First-principles data

Formula & Symmetry & System & experimental value & Method & Remark & Result \\
\hline
ordered Si$_{0.5}$Ge$_{0.5}$ & P6$_{3}$/mmc & pressurized to 2 GPa & - & rSCAN & - & density of states within about 0.2 eV of the Fermi level 0.330 states/eV per atom; mean Fermi velocity 11.92 10⁵ m/s \\
ordered WS$_{1.25}$Te$_{0.75}$ & Pm & - & - & PBE+D3(BJ) & - & hole mass (harmonic mean over directions) 0.756 m_e \\
Mo$_{3}$N$_{6}$NbTi$_{2}$ & P3m1 & - & - & BLYP & doubtful: it includes the strain energy of another functional's geometry & formation energy -0.73 eV/atom \\
MnP-type AsFe & - & -1.5% biaxial strain parallel to (100) & unstrained AsFe (Pnma): volume 13.82 Å³/atom (diffraction) & SevenNet-l3i5 (machine-learned potential) & - & volume 13.3 Å³/atom \\
ordered CsCl$_{0.5}$Br$_{0.5}$ & P4mm & - & - & DFT (PBE) & - & mean electron effective mass 0.34 m_e \\
moschelite (HgI) & I4/mmm & +0.75% uniaxial strain along [100] & - & BLYP+D3(BJ) & - & calculated smallest direct gap 1.334 eV \\
Cl$_{3}$Y & - & nanosheet & - & DFT (PBE) & - & mean in-plane Young's modulus of the sheet 10.74 N/m \\
ordered Hf$_{0.5}$Zr$_{0.5}$GeO$_{4}$ & I-4 & +1.6% biaxial strain parallel to (001) & - & revTPSS & - & mean electron effective mass 0.77 m_e \\
HfN$_{6}$Ti$_{5}$ & P2/m & -3.6% biaxial strain parallel to (001) & - & GFN1-xTB (tight binding) & - & energy relative to the unstrained cell 32.08 meV/atom; mean in-plane stress, positive in tension -16.89 GPa \\
NiPt3GeSi3 & Pm & - & - & PET-OMat-S (machine-learned potential) & - & volume 14.9 Å³/atom \\
Ag$_{2}$Co$_{7}$Sn$_{3}$ & P3m1 & - & - & WC & - & density of states within about 0.4 eV of the Fermi level 1.153 states/eV per atom; spin polarisation near the Fermi level -60.31 %; largest spin moment on one atom 1.635 μB \\
YScIn2O6 & R3 & - & - & DFT (LDA) & - & mean electron effective mass 0.33 m_e \\
GaVTe4 & P2/m & -1% uniaxial strain along [001] & - & PW91 & - & net magnetic moment 0.00 μB/atom \\
ordered Ga$_{0.75}$Al$_{0.25}$P & Amm2 & +2% biaxial strain parallel to (001) & - & PW91 & - & volume 21.6 Å³/atom \\
ordered In$_{0.6}$Ga$_{0.4}$P$_{0.8}$As$_{0.2}$ & Imm2 & - & - & DFT (PBEsol) & - & formation energy -0.25 eV/atom \\
GeMgTl & P6$_{3}$mc & - & - & PET-MAD-S 1.6 (machine-learned potential) & - & volume 26.5 Å³/atom \\
melonite (NiTe$_{2}$) & - & - & - & DFT (LDA) & - & lowest optical phonon at the zone centre (negative if imaginary) 87.14 cm⁻¹ \\
B$_{3}$Ga$_{2}$N$_{3}$P$_{2}$ & Cm & - & - & DFT (PBE) & - & lattice constant a 9.888 Å; lattice constant b 3.116 Å; lattice constant c 7.596 Å; density 4.372 g/cm³; mean distance to the nearest neighbour 1.730 Å; β of the conventional cell 116.5 ° \\
Ge$_{2}$O$_{6}$Sn & C222 & - & - & DFT (PBEsol) & doubtful & hole mass (harmonic mean over directions) 3.661 m_e \\
Ag$_{3}$P$_{7}$Sn & P2$_{1}$/m & +3% (001) biaxial strain, out-of-plane dimension fixed & - & DFT (r2SCAN) & - & hole mass (harmonic mean over directions) 0.656 m_e; mean in-plane stress, positive in tension 4.420 GPa \\
MoS$_{2}$Se$_{2}$Sn & P-6m2 & pressurized to 6 GPa & - & optB88-vdW & - & calculated band gap 0.00 eV \\
As$_{2}$S$_{3}$ & - & nanosheet, uniaxial strain of +2% in the sheet plane, transverse to the shortest primitive vector & - & HSE06@PBE & - & ionization energy 6.25 eV \\
MoCr3O8 & Cmmm & - & - & hybrid DFT (HSE06) & - & largest spin moment on one atom 2.778 μB \\
ordered In$_{0.5}$Al$_{0.5}$N & P3m1 & - & - & DFT (PBEsol) & doubtful & mean electronic relative permittivity 6.359; long-wavelength refractive index (mean over directions) 2.522 \\
Sn2HfSiO8 & P2 & - & - & SevenNet-0 (machine-learned potential) & - & shear modulus (Hill average) 83.33 GPa; Young's modulus (Hill average) 219.2 GPa; Poisson's ratio (Hill average) 0.315; longitudinal speed of sound in a polycrystal 6.610 km/s; transverse speed of sound in a polycrystal 3.432 km/s; elastic Debye temperature 511.3 K \\
wittichenite (BiCu$_{3}$S$_{3}$) & - & -2.4% biaxial strain parallel to (100) & BiCu3S3 (P212121): smallest direct gap 1.18 eV (film, 80 K, optical absorption onset) & hybrid DFT (HSE06) & - & calculated smallest direct gap 1.314 eV \\
BaCu2PAs & I4mm & - & - & DFT (PBEsol) & - & density of states within about 0.2 eV of the Fermi level 0.469 states/eV per atom \\
GeSb$_{3}$ScTe$_{7}$ & P3m1 & - & - & rev-vdW-DF2 & - & calculated smallest direct gap 0.450 eV \\
ordered BiSbS$_{1.5}$Te$_{1.5}$ & R3m & +2% biaxial strain parallel to (001) & - & hybrid DFT (HSE06) & doubtful: the step to a band edge, which was taken from another method's bands, may not hold here & calculated smallest direct gap 0.478 eV \\
ordered Sc$_{0.5}$Al$_{0.5}$N & P4/mmm & -1.2% biaxial strain parallel to (100) & - & DFT (PBEsol) & - & lattice constant c 4.263 Å; density 4.251 g/cm³; mean distance to the nearest neighbour 2.132 Å; shortest distance from Al to its first shell of neighbours 2.132 Å; longest distance from Al to its first shell of neighbours 2.140 Å; strain normal to the (100) plane 0.513 % \\
AuBe & R-3m & - & - & PBEsol+SOC & - & formation energy 0.02 eV/atom \\
CdZn3S4 & P3m1 & on the lattice of MgZn3S4 & Cd0.25Zn0.75S (alloy, P63mc): band gap 3.2 eV (film, optical absorption) & DFT (LDA) & - & calculated band gap 1.60 eV \\